First-principles data

PBEsol run on wurtzite AlP finished: calculated direct band gap = 2.328 eV; vs observed: AlP (phase not stated): smallest direct gap 3.62 eV (77 K)
vdW-DF-cx run on ZnMgO₂ (P4/mmm), -3% (001) biaxial strain finished: calculated direct band gap = 3.000 eV; vs observed: ZnMgO2 (alloy, P63mc): band gap 4.5 eV (film)